Task: estimate the r²SCAN result for an ultrathin sheet of BiSb3SeTe5 (+4% in-plane uniaxial strain perpendicular to the shortest lattice vector) (remark: doubtful).
Answer: ionization energy 5.20 eV

Task: estimate the rVV10 result for rhombohedral Zr3TaSe8 (space group R-3m).
Answer: formation energy -1.14 eV per atom

Q: What does HSE06 give for monoclinic AuZrPO5 (space group C2/c)?
A: The calculated band gap is 3.97 eV.

Task: estimate the PET-OMAD-S (machine-learned potential) result for GaB4AsSb4 (space group Cm) (-3.6% biaxial strain in the (001) plane, other dimensions held).
Answer: energy relative to the unstrained cell 35.30 meV/atom and mean in-plane stress, positive in tension -9.149 GPa

Task: estimate the r2SCAN+D3(BJ) result for C5FeO5 (space group C2/c) (+2.4% biaxial strain in the (100) plane, other dimensions held) (remark: doubtful).
Answer: hole mass (harmonic mean over directions) 7.065 m_e

Task: estimate the r2SCAN+SOC result for tetragonal VRh8 (space group I4/mmm) (at a pressure of 3 GPa).
Answer: density of states within about 0.2 eV of the Fermi level 1.010 states/eV per atom

Task: estimate the HSE06 result for monoclinic FeIr4 (space group C2/m) (-1% (001) biaxial strain).
Answer: density of states within about 0.4 eV of the Fermi level 0.505 states/eV per atom and largest spin moment on one atom 3.529 μB

Q: What does BLYP give for cubic Rb2SiH6 (space group Fm-3m)?
A: The lowest optical phonon at the zone centre (negative if imaginary) is 74.33 cm⁻¹.

Task: estimate the MACE-MPA-0 (machine-learned potential) result for cubic Cu3BiTe4 (space group P-43m).
Answer: volume 29.5 Å³ per atom

Task: estimate the r²SCAN result for LiSnH (space group P21/m).
Answer: bulk modulus 24 GPa

Task: estimate the HSE06 result for In5N2As2Sb (space group R3m) (remark: doubtful: it includes the strain energy of another functional's geometry).
Answer: formation energy 0.12 eV per atom

Q: What does SCAN give for trigonal BaHfN2O8 (space group P-3m1) (remark: doubtful)?
A: The hole mass (harmonic mean over directions) is 2.656 m_e.

Task: estimate the GW (G0W0 from HSE06) result for rhombohedral Kr (space group R-3m).
Answer: onset of strong absorption (10 per μm) 12.06 eV, reflectance at 589 nm 2.377 %, refractive index at 589 nm 1.365, extinction coefficient at 589 nm 0.000, refractive index at 193 nm 1.410 and extinction coefficient at 193 nm 0.000
Experiment gives Kr (solid, Fm-3m) a refractive index of 1.367 (at 589 nm, 67 K).

Task: estimate the PET-OMat-S (machine-learned potential) result for cubic MnGe (space group Pm-3m) (remark: doubtful: the cell is unstable against strain in DFT).
Answer: shear modulus (Hill average) 29.77 GPa, Young's modulus (Hill average) 84.34 GPa, elastic constant C11 213.4 GPa, elastic constant C12 145.5 GPa, elastic constant C44 27.26 GPa and Poisson's ratio (Hill average) 0.416

Q: What does CAM-B3LYP give for Se (space group C2221) (-0.5% uniaxial strain along [100])?
A: The calculated band gap is 4.33 eV.
Experiment gives unstrained Se (grey (trigonal), P3121) a band gap of 1.8 eV.

Q: What does r²SCAN give for monoclinic Cu2SiSe3 (space group Cm) (Cm chemical order, 56% hetero-pairs)?
A: The volume is 20.7 Å³ per atom.

Task: estimate the r²SCAN result for rhombohedral Sc4AuAg2Cd (space group R-3m) (+2% [0001] uniaxial strain).
Answer: lattice constant a 4.832 Å, lattice constant c 24.24 Å, density 7.165 g/cm³, mean distance to the nearest neighbour 2.912 Å, shortest distance from Cd to its first shell of neighbours 3.013 Å and longest distance from Cd to its first shell of neighbours 3.343 Å

Task: estimate the GGA-PBEsol result for monoclinic TiTa2Se4 (space group C2/m).
Answer: density of states within about 0.2 eV of the Fermi level 0.548 states/eV per atom, spin polarisation near the Fermi level 12.09 % and largest spin moment on one atom 0.724 μB

Q: What does LDA give for cubic LiTiRhSn (space group F-43m)?
A: The Poisson's ratio (Hill average) is 0.302, the longitudinal speed of sound in a polycrystal is 5.583 km/s, the transverse speed of sound in a polycrystal is 2.975 km/s and the elastic Debye temperature is 404.2 K.

Task: estimate the LDA result for monoclinic Au8Zn2Mg (space group C2/m).
Answer: density of states within about 0.4 eV of the Fermi level 0.250 states/eV per atom

Task: estimate the GGA-PBEsol result for monoclinic Au5Ge (space group C2/m).
Answer: density of states within about 0.2 eV of the Fermi level 0.269 states/eV per atom

Task: estimate the r²SCAN result for rhombohedral KNbO3 (space group R3m).
Answer: volume 13.0 Å³ per atom
When KNbO3 (P4mm) is measured, the volume is 12.98 Å³/atom (diffraction).

Q: What does r²SCAN give for tetragonal La2DyAg (space group I4/mmm)?
A: The density of states within about 0.2 eV of the Fermi level is 2.030 states/eV per atom, the spin polarisation near the Fermi level is -44.66 % and the largest spin moment on one atom is 4.804 μB.

Q: What does PET-OMat-S (machine-learned potential) give for orthorhombic Y3Li4Ge4 (space group Immm)?
A: The volume is 18.9 Å³ per atom.

Q: What does MS-B86bl give for hexagonal FeAg2Al3Ga3 (space group P-62m) (remark: doubtful: it includes the strain energy of another functional's geometry)?
A: The formation energy is -0.06 eV per atom.

Q: What does GGA-PBEsol give for tetragonal In2WO6 (space group I-42m)?
A: The hole mass (harmonic mean over directions) is 1.567 m_e, the shear modulus (Hill average) is 46.79 GPa, the Young's modulus (Hill average) is 127.0 GPa, the elastic constant C11 is 180.5 GPa and the elastic constant C12 is 141.9 GPa.

Task: estimate the HSE06+D3(BJ) result for monoclinic C5H3Cl2HgI2Bi (space group C2/c).
Answer: calculated band gap 2.34 eV

Q: What does GGA-PBEsol give for cubic CsRbNaYCl6 (space group F-43m)?
A: The volume is 29.9 Å³ per atom.

Task: estimate the HSE06 result for trigonal ZnS (space group P3m1) (-0.8% (11-20) biaxial strain).
Answer: calculated smallest direct gap 3.430 eV
Experiment gives unstrained ZnS (sphalerite, F-43m) a band gap of 3.6 eV (at Γ).

Q: What does r2SCAN+rVV10 give for Zr4SiC5 (space group R3m)?
A: The density of states within about 0.2 eV of the Fermi level is 0.540 states/eV per atom.

Task: estimate the rVV10 result for trigonal ZnHg2STe2 (space group P3m1).
Answer: calculated band gap 0.00 eV

Task: estimate the GGA-PBEsol result for hexagonal Mn2Ge (space group P63/mmc) (+2.25% (0001) biaxial strain).
Answer: magnetic moment 1.45 μB per atom